1. cubic perovskite PbCsCl₃: BEEF-vdW elastic tensor component C33 47.7 GPa, elastic tensor component C44 6.2 GPa, elastic tensor component C66 6.2 GPa [measured: C44 = 5.04 GPa (by ultrasound)]
2. α-Al₂O₃ [R3̄c]: r²SCAN+rVV10 elastic tensor component C33 508 GPa, elastic tensor component C44 153 GPa, elastic tensor component C66 170 GPa [measured: C33 = 502 GPa (sapphire, single crystal), C44 = 147 GPa (corundum, single crystal, adiabatic), C66 = 167 GPa (trigonal, single crystal)]
3. cubic CaB₆ [Pm3̄m]: revPBE elastic tensor component C33 419 GPa, elastic tensor component C44 40.2 GPa, elastic tensor component C66 40.2 GPa
4. rhombohedral Tl₃AsSe₃ [R3m]: vdW-DF2 elastic tensor component C33 19.4 GPa, elastic tensor component C44 3.9 GPa, elastic tensor component C66 3.6 GPa [measured: C33 = 37.2 GPa (acoustic velocity), C44 = 8.15 GPa (acoustic velocity)]
5. Cr₂CdSe₄ spinel: PBE+D3 (remark: D3 may have made this false) elastic tensor component C33 94.8 GPa, elastic tensor component C44 33.1 GPa, elastic tensor component C66 33.1 GPa
6. 3R-GaAgO₂: r²SCAN+D4 elastic tensor component C33 462 GPa, elastic tensor component C44 12.5 GPa, elastic tensor component C66 85.2 GPa
7. rocksalt LiI: optB86b-vdW elastic tensor component C33 40.7 GPa, elastic tensor component C44 15.5 GPa, elastic tensor component C66 15.5 GPa [measured: C44 = 13.5 GPa (300 K)]
8. CuInTe2 [I-42d]: r²SCAN+D4 elastic tensor component C33 68.6 GPa, elastic tensor component C44 30.2 GPa, elastic tensor component C66 30.6 GPa
9. InTi₂C MAX phase: BLYP elastic tensor component C33 212 GPa, elastic tensor component C44 69.7 GPa, elastic tensor component C66 95.8 GPa
10. rhombohedral Bi₂Se₃: vdW-DF3-opt2 elastic tensor component C33 43.0 GPa, elastic tensor component C44 26.2 GPa, elastic tensor component C66 30.3 GPa
11. CaTiSiO5 [C2/c]: PBE+D3 elastic tensor component C33 240 GPa, elastic tensor component C44 50.0 GPa, elastic tensor component C66 65.1 GPa
12. orthorhombic ScSmO₃ [Pnma]: r²SCAN+rVV10 elastic tensor component C33 300 GPa, elastic tensor component C44 90.1 GPa, elastic tensor component C66 110 GPa
13. h-MnLuO₃ [P6₃cm]: HSEsol elastic tensor component C33 384 GPa, elastic tensor component C44 112 GPa, elastic tensor component C66 61.7 GPa
14. hcp Cd: vdW-DF3-opt2 elastic tensor component C33 48.2 GPa, elastic tensor component C44 13.6 GPa, elastic tensor component C66 28.8 GPa [measured: C33 = 51.3 GPa (hexagonal, single crystal, 293 K, isothermal), C44 = 20.25 GPa (single crystal, 300 K), C66 = 37.74 GPa (single crystal, 300 K)]
15. α-Gd: HSEsol elastic tensor component C33 80.1 GPa, elastic tensor component C44 26.6 GPa, elastic tensor component C66 27.7 GPa [measured: C33 = 71.23 GPa (single crystal, 300 K), C44 = 20.77 GPa (quoted from Palmer)]
16. AlV₂C MAX phase: vdW-DF2 elastic tensor component C33 290 GPa, elastic tensor component C44 132 GPa, elastic tensor component C66 112 GPa
17. monoclinic LiN₃ [C2/m]: PBE+D3 elastic tensor component C33 156 GPa, elastic tensor component C44 2.7 GPa, elastic tensor component C66 20.3 GPa
18. triclinic WCuO₄: r²SCAN+rVV10 elastic tensor component C33 208 GPa, elastic tensor component C44 80.4 GPa, elastic tensor component C66 78.4 GPa
19. half-Heusler BiPdLa: HSE06 elastic tensor component C33 134 GPa, elastic tensor component C44 33.1 GPa, elastic tensor component C66 33.1 GPa
20. rocksalt SrSe [Fm3̄m]: B3LYP elastic tensor component C33 89.4 GPa, elastic tensor component C44 23.1 GPa, elastic tensor component C66 23.1 GPa
21. clinopyroxene CrLiGe₂O₆ [P2₁/c]: rVV10 elastic tensor component C33 162 GPa, elastic tensor component C44 54.1 GPa, elastic tensor component C66 62.0 GPa
22. zincblende BeTe: revTPSS elastic tensor component C33 96.1 GPa, elastic tensor component C44 49.9 GPa, elastic tensor component C66 49.9 GPa
23. hexagonal Be [P6₃/mmc]: r²SCAN+D3 elastic tensor component C33 422 GPa, elastic tensor component C44 182 GPa, elastic tensor component C66 159 GPa [measured: C33 = 336.4 GPa (hcp, single crystal), C44 = 162.5 GPa (single crystal, 298 K, adiabatic), C66 = 132.8 GPa (hexagonal, single crystal, 298 K)]
24. face-centered cubic Ni: vdW-DF3-opt2 elastic tensor component C33 294 GPa, elastic tensor component C44 136 GPa, elastic tensor component C66 136 GPa [measured: C44 = 124 GPa (fcc, single crystal)]